Within r²SCAN+rVV10, Au(AsF6)F2 (P-1) is found to have a calculated VBM–CBM gap of 2.7 eV.
LuRuCdH6 (F-43m) was studied in PBEsol, where its Allen–Dynes logarithmic average frequency equals 23.8 meV, its London penetration depth λL in the clean limit equals 120 nm, its ξ0 (clean limit) equals 1 nm, its spread of SC gap Δ(k) over the FS equals 25 % and its λ × mean-squared phonon energy equals 15704 meV².
SrBeSiO4 (I-4) was studied in r2SCAN, where its atomic volume equals 13 Å³/atom.
SrCo2As2 (I4/mmm) was studied in r2SCAN, where its maximum on-site magnetic moment equals 1.08 Bohr magnetons, its μ0M equals 0.00 T, its unsigned degree of spin polarisation at EF equals 0.0 % and its energy advantage of parallel spin alignment over the best alternative arrangement equals -3.1 meV per magnetic atom.
Within r²SCAN+rVV10, VCl3 (P63/mcm) is found to have a formation energy from the elements of -1.7 eV atom⁻¹. Experiment gives VCl3 (R-3) a formation enthalpy of -143 kcal/mol, or -1.55 eV/atom (298 K).
Y2Co3 (Immm) was studied in PBE, where its maximum on-site magnetic moment equals 1.36 Bohr magnetons, its μ0M equals 0.00 T, its unsigned degree of spin polarisation at EF equals 0.0 % and its energy advantage of parallel spin alignment over the best alternative arrangement equals -2 meV per magnetic atom.
SrRhAs (P2_13) was studied in r2SCAN, where its atomic volume equals 23 Å³/atom.
Na2CdSiO4 (Pmn2_1) was studied in r2SCAN, where its volumetric mass density equals 3.83 g cm⁻³, its E_hull (compound itself excluded from the hull) equals 16 meV per atom and its cohesive energy of the solid equals 4.62 eV atom⁻¹.
ordered Hf0.5Ti0.5F3 (Fm-3m) was studied in r2SCAN, where its calculated smallest valence-to-conduction band separation at the same k-point equals 0.55 eV.
Within r2SCAN, AcPd2Bi (Fm-3m) is found to have a formation energy from the elements of -0.7 eV atom⁻¹.
Within r²SCAN+rVV10, TlInSnS4 (P2/m) is found to have a formation energy from the elements of -0.6 eV atom⁻¹.
Si3As2P (Amm2) was studied in r2SCAN, where its volumetric mass density equals 2.93 g cm⁻³ and its cohesive energy of the solid equals 3.98 eV atom⁻¹.
Within r²SCAN+D4, PBrF4 (Cmcm) is found to have an atomic volume of 18 Å³/atom.
Within r2SCAN, CuBS2 (P2_1/c) is found to have a calculated VBM–CBM gap of 1.7 eV. In the lab, CuBS2 (I-42d) shows an optical gap of 3.61 eV (at an unstated temperature, by diffuse reflectance, on a powder).
Within HSE06, HfZrN3 (C2/m) is found to have a calculated smallest valence-to-conduction band separation at the same k-point of 2.79 eV.
monoclinic hafnia was studied in r2SCAN, where its net spin moment equals 0.0 μB per atom.
Within r²SCAN+rVV10, Cd3AsAt3 (Pmm2) is found to have a net spin moment of 0.0 μB per atom.
Within r²SCAN+rVV10, ordered Na0.25Li0.75MnF5 (I4_1/a) is found to have a formation energy from the elements of -2.8 eV atom⁻¹.
K2NiF4-type Rb2MgF4 was studied in r²SCAN+rVV10, where its volumetric mass density equals 4.06 g cm⁻³, its E_hull (compound itself excluded from the hull) equals -8 meV per atom and its cohesive energy of the solid equals 4.42 eV atom⁻¹.
zeta′-Au5Sn was studied in r2SCAN, where its net spin moment equals 0.0 μB per atom.
Within PBE, Re2H (P-3m1) is found to have an atomic volume of 11 Å³/atom.
KRh3Ge2Sb (I4/mmm) (spin polarization neglected) was studied in r²SCAN+rVV10, where its formation energy from the elements equals -0.4 eV atom⁻¹.
Cr4FeGaSi2 (I4/mcm) was studied in PBEsol, where its formation energy from the elements equals -0.2 eV atom⁻¹.
Within r²SCAN+rVV10, Ca5Se4I2 (P-3m1) is found to have a volumetric mass density of 3.95 g cm⁻³, an E_hull (compound itself excluded from the hull) of 43 meV per atom and a cohesive energy of the solid of 4.41 eV atom⁻¹.